Calculated properties

We ran r2SCAN+rVV10 on La4SiPS2 in P2/m, no. 10 and found that its atomic volume is 27.3 A^3/atom.
When Ca3Pd4Bi8 in Pbam, no. 55 is calculated with r2SCAN+rVV10, the atomic volume is 25.7 A^3/atom. As measured, it has a volume of 25.50 Å³/atom (diffraction).
When YNi5P2 in Immm, no. 71 is calculated with DFT-r2SCAN, the atomic volume is 12.7 A^3/atom.
We ran DFT-r2SCAN on ScPdAuAl in F-43m, no. 216 and found that its atomic volume is 16.7 A^3/atom.
We ran DFT-r2SCAN on PtF4 in P212121, no. 19 and found that its atomic volume is 12.5 A^3/atom. In the lab, PtF4 (Fdd2) shows a volume of 12.71 Å³/atom (293 K, diffraction).
When Ba2InGaS5 in Cmc21, no. 36 is calculated with r2SCAN+rVV10, the atomic volume is 25.3 A^3/atom.
When NaBaNdSi3O9 in P212121, no. 19 is calculated with DFT-r2SCAN, the atomic volume is 13.8 A^3/atom.
We ran DFT-r2SCAN on SnTa(PO4)3 in R3c, no. 161 and found that its atomic volume is 14.3 A^3/atom.
When C18H17NO4 in P21, no. 4 is calculated with r2SCAN+rVV10, the atomic volume is 9.1 A^3/atom.
When Cs3MoCl6 in P-31c is calculated with r2SCAN+U+rVV10, the atomic volume is 39.5 A^3/atom.
We ran r2SCAN+rVV10 on C14N4Cl4F6 in P-1, no. 2 and found that its atomic volume is 13.2 A^3/atom. In the lab, it shows a volume of 13.59 Å³/atom (100 K, diffraction).
We ran r2SCAN+rVV10 on SrPtAuBi2 in P21/m, no. 11 and found that its atomic volume is 26.2 A^3/atom.
When Pd3Bi2As2 in P21/c is calculated with DFT-r2SCAN, the atomic volume is 21.5 A^3/atom.
We ran DFT-r2SCAN on Hf4BiAs2P in P-6m2, no. 187 and found that its atomic volume is 20.6 A^3/atom.
We ran r2SCAN+rVV10 on C5H7BrO2 in P212121 and found that its atomic volume is 9.7 A^3/atom. In the lab, C5H7BrO2 (P212121) shows a volume of 10.23 Å³/atom (100 K, diffraction).
We ran DFT-r2SCAN on LaCo2SnSb in P4/nmm and found that its atomic volume is 20.0 A^3/atom.
We ran DFT-r2SCAN on TbRh2Si2 in I4/mmm, no. 139 and found that its atomic volume is 16.3 A^3/atom. In the lab, it shows a volume of 16.22 Å³/atom (diffraction).
When Rb4KNp3O12 in Im-3m, no. 229 is calculated with DFT-r2SCAN, the atomic volume is 16.9 A^3/atom.
When C10H9BrClNO2 in P21, no. 4 is calculated with r2SCAN+rVV10, the atomic volume is 10.3 A^3/atom. Measurements on C10H9BrClNO2 (P21) find a volume of 10.69 Å³/atom (110 K, diffraction).
We ran DFT-r2SCAN on Mo3IrB3 in Cmcm and found that its atomic volume is 11.0 A^3/atom.
We ran r2SCAN+rVV10 on RbTlCuI3 in Cmcm, no. 63 and found that its atomic volume is 38.2 A^3/atom.
When Zn2CoF6 in R3 is calculated with r2SCAN+U, the atomic volume is 12.4 A^3/atom.
We ran r2SCAN+U+rVV10 on K3Mn2Cl9 in C2/c, no. 15 and found that its atomic volume is 25.6 A^3/atom.
We ran DFT-r2SCAN on BaHg2TcF8 in P-1, no. 2 and found that its atomic volume is 19.2 A^3/atom.
We ran DFT-r2SCAN on Rb3AgPb2F9 in P-3m1, no. 164 and found that its atomic volume is 20.0 A^3/atom.
We ran DFT-r2SCAN on MnCoZn4 in C2/m and found that its atomic volume is 13.3 A^3/atom.
We ran r2SCAN+rVV10 on CsNa2SbCl6 in R3, no. 146 and found that its atomic volume is 28.8 A^3/atom.
We ran DFT-r2SCAN on YScAgAl in F-43m and found that its atomic volume is 22.0 A^3/atom.
We ran DFT-r2SCAN on CsRaSiO3(OH) in P21 and found that its atomic volume is 17.3 A^3/atom.
We ran DFT-r2SCAN on Mg3InGaO6 in R3m, no. 160 and found that its atomic volume is 11.7 A^3/atom.
When BaNiPu2S4 in Cmcm, no. 63 is calculated with DFT-r2SCAN, the atomic volume is 23.2 A^3/atom.
When Ti(SO4)2 in C2/m, no. 12 is calculated with r2SCAN+rVV10, the atomic volume is 12.6 A^3/atom.